When monoclinic Ni2Ru3Mo5 in #8 (pressurized to 10 GPa) is calculated with DFT-HSE06, the average volume per atom is 13.3 A^3/atom.

When tetragonal SnPd2SrP in #107 (under biaxial strain of -2.4% in the (001) plane) is calculated with DFT-PBEsol, the calculated band-gap energy is 0.00 eV.

In experiments on SnS0.75Se0.25 (alloy, orthorhombic, Pnma), the smallest direct gap is 1.2 eV (film, UV-Vis transmission). We ran rev-vdW-DF2 on orthorhombic ordered SnS0.75Se0.25 in #38 and found that its calculated band-gap energy is 0.32 eV.

We ran DFT-PBEsol on orthorhombic Al2CuNi in #44 and found that its formation enthalpy is -0.32 eV per atom.